{"compound": "CoAl₂", "space_group": "I4/mmm, #139", "method": "hybrid DFT (HSE06)", "computed band gap [eV]": 0.00}
{"compound": "BaSBr", "space_group": "Immm", "method": "DFT-PBEsol", "computed band gap [eV]": 2.28}
{"compound": "PbZn₂STe₂", "space_group": "Imm2, #44", "method": "GW (G0W0@r2SCAN)", "computed band gap [eV]": 1.47}
{"compound": "Cu2ZnSiS4", "space_group": "Pmn21", "observed": "band gap 2.94 eV (orthorhombic, wurtzite-derived)", "method": "DFT (LDA)", "computed band gap [eV]": 1.24}
{"compound": "Mo₄Se₆TeS", "space_group": "P1, #1", "method": "HSE06+D3(BJ)", "computed band gap [eV]": 0.00}
{"compound": "Ge₂SnSSe₂", "space_group": "C2, #5", "system": "C2 configuration, 56% heteroatomic pairs", "method": "HSEsol", "computed band gap [eV]": 0.32}
{"compound": "CaAuBi", "space_group": "P63mc", "system": "+3% biaxial strain in the (0001) plane", "method": "DFT-PBEsol", "computed band gap [eV]": 0.00}
{"compound": "orthorhombic CsPbBr₃", "system": "-0.8% axial strain in the [010] direction", "method": "hybrid DFT (HSE06)", "computed band gap [eV]": 3.79}
{"compound": "scheelite-type CaMoO₄", "system": "P = 2 GPa", "observed": "CaMoO4 (I41/a) at ambient pressure: band gap 3.87 eV (powder, optical band gap)", "method": "BLYP", "computed band gap [eV]": 3.45}
{"compound": "HgZn3S4", "space_group": "P3m1", "system": "-2% biaxial strain in the (0001) plane", "method": "GLLB-SC", "computed band gap [eV]": 1.77}
{"compound": "C₅H₅BrIN", "space_group": "P2₁/m, #11", "method": "HSE06+D3", "computed band gap [eV]": 3.13}
{"compound": "VPt₃Se₆Te₂", "space_group": "P3m1, #156", "system": "uniaxial strain ∥ [11-20]: +2%, transverse dimensions constant", "method": "HSE06+D3(BJ)", "computed band gap [eV]": 0.00}
{"compound": "ZnInGaSnN₄", "space_group": "Pm, #6", "method": "DFT (LDA)", "computed band gap [eV]": 0.00}
{"compound": "FeSeO", "space_group": "P2₁/c, #14", "system": "P = 10 GPa", "method": "hybrid DFT (HSE06)", "computed band gap [eV]": 2.95}
{"compound": "Tl2TaCl2Br4", "space_group": "C2/m", "method": "N12", "remark": "doubtful: a missing or small moment may come from starting with too little spin, or none", "computed band gap [eV]": 0.00}
{"compound": "C₃H₁₂GaN", "space_group": "R3m, #160", "method": "r2SCAN+D3(BJ)", "computed band gap [eV]": 6.03}